DFT results

compound; space group; case; measured; functional; remark; result
Cd3SSe2; R3, no. 146; -; -; r2SCAN; -; "lattice constant a 7.418 Å; lattice constant c 20.95 Å; density 5.263 g/cm³; mean distance to the nearest neighbour 2.593 Å; mean distance from Cd to its 4 nearest neighbours 2.622 Å"
1T-hafnium disulfide; P-3m1, no. 164; atomically thin sheet, 1L; -; PBE; -; electron affinity 5.10 eV
W2GeSi3 (001) surface; Imma, no. 74; thickness t = 12.0 Å; -; PBE; -; density of states within about 0.2 eV of the Fermi level 0.548 states/eV per atom
In2AlAs2Sb; Imm2; (100) surface, 8.7 Å film; -; LDA; doubtful: it includes the strain energy of another functional's geometry; surface energy 0.64 J/m2
D024 HfPd3; P63/mmc; neutral Hf vacancy (site 2 of 2), 32-atom cell, Hf-rich; -; PBEsol; -; formation energy 5.54 eV
HfZrN2; P-6m2; (11-20) surface, 6.3 Å film; -; r2SCAN; -; surface energy 2.56 J/m2
zinc diphosphide; -; (001) thin film, thickness of about 14 Å, with substitution of the outermost P by Sb; -; PBEsol; -; ionization potential 4.41 eV
wurtzite zinc telluride; P6_3mc, no. 186; neutral Vac_Te defect, 36-atom host supercell; -; PBEsol; -; "mean outward shift of the defect site's first shell of neighbours -0.129 Å; largest shift of a host atom 1.176 Å"
La2O2Bi2Se3S; -; sheet; -; r2SCAN; doubtful: it includes the strain energy of another functional's geometry; energy of mixing from LaOBiS2 and LaOBiSe2 as such sheets -8.933 meV/atom
GeSiO4; P-42_1m, no. 113; neutral Vac_Si defect, 24-atom cell, μi = μi(pure element); -; MACE-MPA-0+D3(BJ) (machine-learned potential); -; formation energy 14.09 eV
RuCoSi2 (110) surface; P4/mmm, no. 123; thickness t = 6.1 Å; -; PBEsol; -; surface energy 1.45 J/m2
Mg4CuAu3Sn4; P-43m, no. 215; -; -; PBE; -; density of states within about 0.4 eV of the Fermi level 0.345 states/eV per atom
boron nitride; Fmm2, no. 42; atomically thin sheet, number of layers: 2; BN (hexagonal (h-BN), P63/mmc): smallest direct gap = 6.45 eV (film, doped, 300 K, photocurrent excitation spectroscopy); r2SCAN; -; computed smallest direct gap 5.031 eV
Sn2In2Se5; Cm, no. 8; -; -; PBEsol; -; density of states within about 0.4 eV of the Fermi level 0.289 states/eV per atom
InGaNAs (11-20) surface; P3m1, no. 156; thickness t = 5.6 Å; -; PET-OMat-S (machine-learned potential); -; surface energy 0.12 J/m2
GeSi3C3Sn; P3m1, no. 156; Sb_Ge defect, 1/4 substitution; -; SevenNet-0 (machine-learned potential); -; substitution energy 0.15 eV
CaPbTe2 (11-20) surface; R-3m, no. 166; thickness t = 6.8 Å; -; PBE0@PBE; -; electron affinity 3.16 eV
germanium nitride; -; (0001) thin film, thickness of about 8 Å, with substitution of the outermost N by Sb; -; PBE; -; ionization potential 5.12 eV
Y2Sc3N5; C2/m, no. 12; O_N defect (next to 3 Sc and 3 Y), 1/15 substitution; -; SCAN; doubtful: it includes the strain energy of another functional's geometry; substitution energy -3.28 eV
PbSi5; P3m1, no. 156; Al_Pb defect, 1/4 substitution; -; LDA; -; density of states within about 0.4 eV of the Fermi level 0.118 states/eV per atom
4H-tin disulfide; -; atomically thin sheet, number of layers: 3; bulk SnS2 (4-layer polytype, P63mc): band gap = 2.22 eV (optical absorption); PBE0@PBE; -; computed band gap 2.86 eV
GeSb2SeTe3; R3m, no. 160; -; -; LDA; -; volume 28.1 Å³/atom
WMo3S8; Pm, no. 6; -; -; PBE+D3(BJ); -; density of states within about 0.4 eV of the Fermi level 0.315 states/eV per atom
Rb2LiAu3; P-3m1, no. 164; -; -; PBE; -; bulk modulus 16 GPa
GaSc2N3 (10-10) surface; P-3m1, no. 164; thickness t = 8.2 Å; -; PBE; -; ionization potential 4.25 eV
δ-GaSe; P63mc; sheet, 2 layers; GaSe (phase not stated): electron affinity = 3.35 eV; LDA; -; electron affinity 4.39 eV
In2GaAlSb4; P-4m2, no. 115; -; -; PBEsol; -; computed gap between filled and empty levels 0.050 eV
ZrSn2S6; C2/m, no. 12; -; -; HSE06@PBE; -; computed smallest direct gap 1.980 eV
TiMo (001) surface; P2_1/m, no. 11; thickness t = 5.1 Å; -; PBE; -; surface energy 2.30 J/m2
Ga3TeSe2; -; atomically thin sheet; -; PBE; -; ionization potential 5.60 eV
SnGe; F-43m; (110) surface, 6.5 Å film, hydrogen-capped; -; PBE; doubtful: it includes the strain energy of another functional's geometry; surface energy relative to the bulk and H2 molecules 0.327 J/m²
Sn2GeS2Se4; -; neutral Ge_Sn defect (next to 3 S and 3 Se) in a sheet, 27-atom host supercell; -; HSE06; doubtful; ionization potential 6.25 eV